First-principles data

When VSn2PtS8 in P-3m1 (spins alternating (10-10) planes) is calculated with HSE06 hybrid DFT, the maximum site-projected spin moment is 1.072 μ_B.
We ran r2SCAN meta-GGA on BaLaFeSbO$_6$ in Cm, #8 and found that its electron band mass is 0.47 m_e.
We ran DFT (PBEsol) on α-zinc pyrovanadate in C2/c, #15 (P = 1.5 GPa) and found that its hole effective mass (harmonic mean over directions) is 1.902 m_e.
We ran r²SCAN+rVV10 on NiPtBi$_3$ in P2$_1$/m, #11 (uniaxial strain ε = +0.75% along [001]) and found that its calculated energy band gap is 0.00 eV.
When Nb3CrC3 in R3m is calculated with r2SCAN meta-GGA, the mean density of states in a window of roughly ±0.2 eV centred on E$_F$ is 0.273 states/eV per atom.
We ran r2SCAN meta-GGA on ScTiO$_3$ in Pmn2$_1$, #31 (remark: doubtful: the gap is so narrow that the bands may be inverted) and found that its hole effective mass (harmonic mean over directions) is 1.696 m_e.
When NaAu$_3$HfTe$_4$ in P$\bar{4}$3m, #215 is calculated with SevenNet-0 (machine-learned potential), the V/N is 32.4 A^3/atom.
We ran DFT-LDA on L10 CoPt in P4/mmm, #123 (under biaxial strain of -2.25% in the (001) plane) and found that its V/N is 12.3 A^3/atom. Measurements on unstrained CoPt (P4/mmm) find a volume of 13.34 Å³/atom (diffraction).
We ran LAK on Bi$_2$Ge$_2$O$_7$ in C2/m, #12 and found that its strong optical absorption onset E$_{onset}$ at 10 μm⁻¹ is 4.192 eV, its reflectance at 589 nm is 12.79 %, its 589 nm refractive index is 2.114, its 589 nm extinction coefficient is 0.000, its 193 nm refractive index is 2.171 and its 193 nm extinction coefficient is 1.214.
We ran HSE06 hybrid DFT on CdGa$_4$As$_4$Se in R3m, #160 (uniaxial strain ε = +3% along [11$\bar{2}$0]) and found that its c is 50.25 Å, its volumetric mass density is 5.263 g/cc, its average nearest-neighbour interatomic distance is 2.474 Å, its distance from gallium to the closest atom in its first coordination shell is 2.432 Å, its largest Ga–ligand distance in the first coordination shell is 2.499 Å and its mean transverse strain ε$_{trans}$ is -0.649 %.
When NiAuZn$_{10}$ in Imm2, #44 is calculated with r2SCAN meta-GGA, the mean density of states in a window of roughly ±0.4 eV centred on E$_F$ is 0.232 states/eV per atom.
We ran r²SCAN+D3(BJ) on C$_{18}$H$_{10}$I$_2$O$_2$S$_2$ in P2$_1$/c, #14 (remark: doubtful) and found that its hole effective mass (harmonic mean over directions) is 6.198 m_e.
When BaFeTeO$_6$ in P312, #149 is calculated with M08-SO, the maximum site-projected spin moment is 2.344 μ_B.
When In2AlPAs2 in P3m1 (at 3 GPa) is calculated with r2SCAN meta-GGA, the hole effective mass (harmonic mean over directions) is 0.199 m_e.
We ran rev-vdW-DF2 on dithallium oxide (Tl$_2$O) in R$\bar{3}$m, #166 and found that its ΔH$_f$ is -0.67 eV/atom. In the lab, it shows a formation enthalpy of -42.7 kcal/mol (298 K).
When RuAl$_3$ in P6$_3$/mmc, #194 is calculated with MACE-MPA-0 (machine-learned potential), the V/N is 15.3 A^3/atom.